Simulation summary

Compound, Space group, Case, lab value, Method, Remark, Theoretical Eg^dir [eV]
tetragonal HfO₈Zr₃, "P4/mmm, no. 123", pressurized to 6 GPa, -, HSE06@PBE, -, 5.478
hexagonal AlGaIn₂O₆, "P6̄m2, no. 187", -, -, PBE+D3, -, 1.884
monoclinic Mo₄SSe₇, "Cm, no. 8", -, -, vdW-DF, -, 1.102
hexagonal AlInO₃, "P6₃/mmc, no. 194", at the lattice parameters of LuAlO₃, -, HSE06@PBE, -, 4.050
InAl3N4, Cm, +3% uniaxial strain along [010], -, optB88-vdW, -, 2.422
monoclinic Mo₂S₃Se₅W₂, "Pm, no. 6", -, -, PBE+D3(BJ), -, 1.133
orthorhombic Ge₅Si, "Imm2, no. 44", -0.5% biaxial strain parallel to (001), -, PBEsol, -, 0.494
orthorhombic AlAs₂Ga₂P, "Imm2, no. 44", -, -, PBE+D4, -, 1.111
SnF2Br2, Cmmm, +2.4% biaxial strain in the (010) plane, -, HSE06, -, 2.692
tetragonal Ag₂AsKO₄, "I4̄2m, no. 121", -, -, PBEsol, doubtful: the gap is so narrow that the bands may be crossed or inverted, 0.904
monoclinic AlAs₃GaIn, "Cm, no. 8", -, -, PBE+D3, -, 0.276
SiO2, C2, -, "SiO2 (P42/mnm): optical gap 8.75 eV (single crystal, 290 K, optical absorption threshold)", B3LYP, -, 7.704